crystal	space group	case	functional	remark	result	expt.
Ag3AuZn2O8	P-1	-	DFT-r2SCAN	-	atomic volume 12 Å³ per atom	-
B2 CoFe	Pm-3m	-	DFT-PBEsol	-	heat of formation 0.0 eV atom⁻¹	-
intermetallic Rh3Ni3Ru2Al8	P4/mmm	ordering with P4/mmm symmetry, 67% of pairs unlike	MN15-L	-	calculated E_gap 0.0 eV	-
Sr3CoC3P2N	Pm	-	DFT-HSE06	-	calculated E_gap 0.8 eV	-
Pb3HgZn3S7 (lead mercury zinc sulfide)	R3m	-	DFT-PBEsol	-	calculated E_gap 0.4 eV	-
FeBiO4 (iron bismuth oxide)	I4_1/a	under an applied pressure of 6 GPa	DFT-PBEsol	-	density of states N(E) averaged over approximately EF ± 0.4 eV 0.402 states/eV per atom; spin polarization around the Fermi energy 51.33 %; largest local spin magnetic moment μ_spin 2.186 Bohr magnetons	-
CaAg6Si2 (calcium silver silicide)	P4/mmm	-	DFT-PBEsol	-	lowest optical-branch frequency at the BZ center (negative for an imaginary mode) 80.66 1/cm	-
YAgO2	P63/mmc	-	DFT-HSE06	-	bulk modulus B0 113 GPa	-
YHfN2 (yttrium hafnium nitride)	R-3m	-	PET-OMat-S (machine-learned potential)	-	lowest optical-branch frequency at the BZ center (negative for an imaginary mode) 131.9 1/cm	-
intermetallic La2NiCu	Amm2	-	DFT-PBEsol	-	density of states N(E) averaged over approximately EF ± 0.2 eV 0.996 states/eV per atom; average vF 2.957 10⁵ m/s; total-energy difference E − E_P21/m 6.22 meV/atom	-
B6NP4As	P3m1	-	r²SCAN0	-	calculated direct gap Eg,dir 1.870 eV	-
RuP	Pnma	-	DFT-r2SCAN	-	calculated E_gap 0.0 eV	-
C14H24Ge2	C2/m	-	r²SCAN+D3(BJ)	-	atomic volume 10 Å³ per atom	-
InAl3As3Sb	Amm2	-	SevenNet-l3i5 (machine-learned potential)	-	bulk modulus B0 58 GPa	-
intermetallic YScAl6	P4/mmm	using the YScGa6 cell parameters	DFT-r2SCAN	-	density of states N(E) averaged over approximately EF ± 0.2 eV 0.292 states/eV per atom	-
CsY2TlTe4	P-6m2	+2.4% biaxial strain in the (0001) plane	HSE12	-	calculated direct gap Eg,dir 2.860 eV	-
intermetallic Mo3Rh4Ir	Cmm2	-	DFT (LDA)	-	density of states N(E) averaged over approximately EF ± 0.2 eV 0.968 states/eV per atom	-
KH2PO3Te	Cm	-	PBE0@PBE	-	calculated E_gap 4.8 eV	-
Na4HgP2 (sodium mercury phosphide)	R-3m	-0.75% [0001] uniaxial strain	PET-OMat-S+D3(BJ) (machine-learned potential)	-	atomic volume 25 Å³ per atom	unstrained Na4HgP2 (R-3m): volume = 26.32 Å³/atom (diffraction)
intermetallic IrNi	I4_1/amd	-	SevenNet-0 (machine-learned potential)	-	heat of formation 0.0 eV atom⁻¹	-
rhombohedral Ba2BiSbO6	-	+1% (0001) biaxial strain	QSGW	-	threshold energy for strong absorption (10 per micrometer) 4.901 eV; optical reflectance for 589 nm light 12.45 %; index of refraction at 589 nm 2.090; imaginary refractive index (589 nm) 0.000; index of refraction at 193 nm 2.538; imaginary refractive index (193 nm) 0.797	-
intermetallic SnFe3	Pm-3m	-	PBEsol+DMFT	-	calculated E_gap 0.0 eV	-
Zr3CuP (zirconium copper phosphide)	Cmcm	-	DFT-PBEsol	-	lowest optical-branch frequency at the BZ center (negative for an imaginary mode) 69.63 1/cm	-
TiSn3SSe7	P3m1	-	PBEsol0	-	calculated direct gap Eg,dir 1.553 eV	-
ZnAl2HfN4 (zinc aluminum hafnium nitride)	I-42m	-	optPBE-vdW	-	lowest optical-branch frequency at the BZ center (negative for an imaginary mode) 161.9 1/cm	-
montroydite (HgO)	Pnma	+1.5% uniaxial strain along [100]	rev-vdW-DF2	without LO-TO splitting	top zone-centre optical mode 552 1/cm	-
CrCo2PdN (chromium cobalt palladium nitride)	P4/mmm	-	DFT-HSE06	-	net magnetization 1.3 μB/atom	-
BeHgZn2Se4 (beryllium mercury zinc selenide)	R3m	-	DFT-HSE06	-	calculated direct gap Eg,dir 1.342 eV	-
Cr	Im-3m	-1% biaxial strain in the (001) plane	DFT-r2SCAN	doubtful: two programs disagree under PBEsol	imaginary refractive index (589 nm) 4.031; imaginary refractive index (193 nm) 2.569	-
intermetallic Y4Ni4Ga	C2/m	-	DFT-PBEsol	-	elastic Debye temperature θD 249.9 K	-
TaNbSe (tantalum niobium selenide)	P4mm	ordering with P4mm symmetry, 54% of pairs unlike	HSE03	-	calculated E_gap 0.0 eV	-
SrYNaSe3	Cmcm	-	DFT-r2SCAN	-	hole effective mass (harmonic mean over directions) 0.578 m_0	-